Simulation summary

- zinc-blende GaSb (F-43m): QSGW calculated band gap 1.0 eV [measured: band gap 0.72 eV (sphalerite)]
- LiY₂TaO₆ (P2₁/c): HSE06 calculated band gap 5.9 eV
- Y₃IrO₆ (R3̄): HSE06 calculated band gap 3.9 eV
- CsInTe₂ (C2/c): DD-r²SCANH with spin-orbit coupling calculated band gap 2.6 eV [measured: CsInTe2 (I4/mcm): band gap 2.16 eV]
- Sc₃GeTe₂ (Immm): r²SCAN+rVV10 calculated band gap 0.0 eV
- monoclinic copper germanium sulfide (Cc): r2SCAN calculated band gap 0.4 eV [measured: band gap 1.59 eV (exciton photoluminescence)]
- Na₂AuP (Cmcm): r2SCAN calculated band gap 0.5 eV
- AcPtSb (P6₃/mmc): HSE06 calculated band gap 0.0 eV
- La₂O₂(O₂) (C2/m): r2SCAN calculated band gap 4.0 eV
- PtSnO₄ (C2/m): HSE06 calculated band gap 3.0 eV
- CsRbZnSiTe₄ (C2/c), without spin polarization: HSE06 calculated band gap 2.1 eV
- Y3O2NS (P63/mmc): HSE06 calculated band gap 3.3 eV
- GdBiFe2O6 (Pmc21): HSE06 calculated band gap 3.4 eV [measured: GdBiFe2O6 (alloy, Pnma): band gap 1.8 eV (UV-vis absorption)]
- lead diselenide (PbSe₂) (P3̄m1): r²SCAN+rVV10 calculated band gap 0.0 eV
- Mn₄Al₅Si₃ (P4mm): HSE06 calculated band gap 0.0 eV
- Co₇Ni₈Ga (Pmm2): r2SCAN calculated band gap 0.0 eV